Computed values

With DFT-r2SCAN, we obtain for the (001) facet of Ca3Zn3Ga8 (space group Immm, #71) a work function φ of 3.55 eV.

Calculations on spinel ZnFe2O4 with DFT-HSE06 yield a calculated band gap Eg of 3.27 eV. Measurements on ZnFe2O4 (Fd-3m) find a band gap of 1.88 eV.

Calculations on YSbO4 (space group P-1, #2) with DFT-r2SCAN yield an E_f of -2.63 eV atom⁻¹.

With DFT-r2SCAN, we obtain for the (10-13) surface of Mg2Cu3Si (space group P63/mmc) a surface energy of 1.40 J m-2.

Calculations on Al2SiTe (space group I-42d, #122) with HSE06+D3 yield a calculated band gap Eg of 1.51 eV.

Calculations on Ca7GeTa12O38 (space group R3, #146) with r2SCANh yield an E_f of -3.10 eV atom⁻¹.

With DFT-HSE06, we obtain for AgInTeS (space group I2_12_12_1, #24) a calculated minimum direct energy gap of 1.16 eV, a calculated Eg (with SOC) of 1.01 eV, a ρ of 5.44 g/cm³ and a decomposition energy (negative if stable) of 32 meV per atom.

With DFT-r2SCAN, we obtain for Ni2Pd (space group Immm, #71) (remark: 69% if the elements aren't told apart) a surface area fraction of the dominant form on the equilibrium crystal shape of 36 %.

With DFT-r2SCAN, we obtain for MgIr2Si (space group P4/mmm, #123) an elastic shear modulus of 98 GPa and a tensile modulus of 251 GPa.

With DFT-r2SCAN, we obtain for DyIrIn (space group P-62m, #189) (remark: 4f moments left out) a net magnetic moment μ of 0.00 Bohr magnetons per atom.

Calculations on Ba2HgO3 (space group R-3m) with derived from HSE06, and from the study of self-trapping (r2SCAN, with the carrier's self-interaction removed), with any spin-orbit correction yield a calculated separation of the self-trapped hole level from the CBM (any SOC correction included in the gap) of 2.11 eV.

Calculations on NiGe (space group P2_13, #198) with DFT-r2SCAN yield a ρ of 8.56 g/cm³, a cohesion energy of 4.33 eV atom⁻¹ and a DOS at EF of 0.244 per eV per atom.

With DFT-r2SCAN, we obtain for MnFeB2 (space group Amm2, #38) a highest magnetic moment on any atom of 2.48 Bohr magnetons, a magnetic polarization J of 1.55 T, a Fermi-level spin polarization magnitude of 18 % and an energy gain of the FM state over the most stable alternative spin configuration of 44 meV per magnetic atom. In the lab, MnFeB2 (alloy, Pnma) shows a saturation moment per atom of 0.6816 μB (magnetometry).

With DFT-r2SCAN, we obtain for the (061) surface of LaMnSi2 (space group Cmcm) a work function φ of 3.56 eV.

With DFT-r2SCAN, we obtain for Mg4Mo2O9 (space group C2/c, #15) an E_f of -2.55 eV atom⁻¹.

Calculations on the (110) facet of Ag2In2SiSe6 (space group Cc, #9) with r2SCAN+rVV10 yield a surface energy of 0.40 J m-2.